{"compound": "silica (SiO2)", "space_group": "C2, #5", "system": "+0.75% [100] uniaxial strain", "method": "r²SCAN", "remark": "without LO-TO splitting", "highest zone-center phonon frequency [cm⁻¹]": 1203, "observed": "unstrained SiO2 (P42/mnm): highest zone-centre phonon 966.2 cm⁻¹ (Raman)"}
{"compound": "MgZn3Se2Te2", "space_group": "P3m1", "system": "at 2 GPa", "method": "PET-OMat-S+D3(BJ) (machine-learned potential)", "remark": "without LO-TO splitting", "highest zone-center phonon frequency [cm⁻¹]": 335}
{"compound": "Hf3Fe2Ni", "space_group": "P4/mmm", "system": "+2% uniaxial strain along [100]", "method": "HSE", "remark": "without LO-TO splitting", "highest zone-center phonon frequency [cm⁻¹]": 247}
{"compound": "HfV2Al4", "space_group": "I4/mmm", "system": "on the lattice of HfV2Ga4", "method": "PET-OMAD-S (machine-learned potential)", "remark": "without LO-TO splitting", "highest zone-center phonon frequency [cm⁻¹]": 442}